Simulation summary

Pb3S4Sr [Cmmm], S-site Cl (next to 5 Pb and 1 Sr), substitution level 1/16 | vdW-DF2 (remark: doubtful: it includes the strain energy of another functional's geometry) | substitution energy -0.1 eV
CdS4Zn3 [R3m] | HISS | theoretical lowest direct band-gap energy E_dir 3.188 eV [lab value: Cd0.25Zn0.75S (alloy, P63mc): band gap = 3.2 eV (film, optical absorption)]
CoPdScZn [F-43m], neutral Sc vacancy defect, 32-atom supercell, referenced to the pure elements | r2SCAN | formation energy E_f 3.2 eV
SnTi2V(1 1 0) surface [P4/mmm], 9.3-Å-thick slab | LDA | electron work function 4.8 eV
CaMg11Pd [C2/m] | PET-OMAD-S (machine-learned potential) | Hill-averaged shear modulus GH 21.43 GPa | E_VRH 54.39 GPa | Voigt-Reuss-Hill Poisson ratio ν_VRH 0.269
PdTa2(0 0 1) surface [Fmmm], 12.8-Å-thick slab | HSE12 | theoretical energy gap 0.0 eV
AlPd11Sn4 [P4/mmm], middle pair | SevenNet-l3i5 (machine-learned potential) | energy change ΔE on forming the pair from isolated defects 0.535 eV
Au2Ag3 [R-3m] | PET-MAD-S 1.6 (machine-learned potential) | second-order elastic constant C44 24.14 GPa | Voigt-Reuss-Hill Poisson ratio ν_VRH 0.381 | isotropic aggregate VP 3.242 km/s | transverse wave speed cT in a polycrystalline solid 1.422 km/s | Debye temperature ΘD from the average sound velocity 184.0 K
Cr4N(0 1 0) surface [Fdd2], 9.2-Å-thick slab | r2SCAN | electron work function 3.7 eV
Nb2NiS4Se2, S-site Sb (next to 3 Nb) in a sheet, substitution level 1/12 | r2SCAN+SOC | DOS within ~0.4 eV of EF 0.262 states/eV per atom
BiS2Sb3Se4 [Pm] | rVV10 | heat of formation -0.3 eV per atom
C2CuGaHf4 [P-6m2] | optB88-vdW | DOS within ~0.4 eV of EF 0.486 states/eV per atom
CaGe3Zn4 [P4/mmm], Ge-site Ga (5-fold site), substitution level 1/12 | PBEsol+D3(BJ) (remark: doubtful: it includes the strain energy of another functional's geometry) | substitution energy -0.2 eV
Ga4GeSr2Zn3 [P-4m2], neutral Ge on the Zn site (4-fold site), calculated in a cell of 30 atoms | HSE06 | DOS within ~0.4 eV of EF 0.254 states/eV per atom
PtCuZn3 [C2/c] | PBEsol | atomic volume 13 A^3/atom
SrScHfPt2 [I-4m2] | r2SCAN | atomic volume 23 A^3/atom
Co3N [P6322] | HSEsol | max. atomic spin moment ms 1.462 Bohr magnetons
YScIn2N4 [I-4m2] | HSE06 | theoretical energy gap 2.1 eV
AgY4(1 0 1) surface [I4/mmm], 6.9-Å-thick slab | PBEsol | E_surf 1.2 J/m²
Ca2IrRuSn4 [Pm] | MACE-MPA-0 (machine-learned potential) | atomic volume 23 A^3/atom
AsNbOY [P4/nmm] | r2SCAN | DOS within ~0.4 eV of EF 0.417 states/eV per atom
BiGa2Sb [P-4m2], Bi-site P, substitution level 1/8 | mBEEF | theoretical E_gap (HOMO-LUMO) 0.000 eV
Ba4ClSbTe2(1 0 0) surface [I4/mmm], 6.9-Å-thick slab | r2SCAN+D3(BJ)-ATM | theoretical energy gap 1.2 eV
Ni3SbSn2(1 1 0) surface [Cmcm], 5.9-Å-thick slab | HSE06 | electron work function 4.4 eV